Calculated properties

r2SCAN+rVV10 gives the magnesium manganese selenide MgMnSe2 (P-4m2) a cell volume per atom of 25.3 Å3/atom. As measured, ReTeS (F-43m) has a volume of 21.19 Å³/atom (diffraction). DFT (r2SCAN) predicts that ReTeS (F-43m) has a cell volume per atom of 21.7 Å3/atom.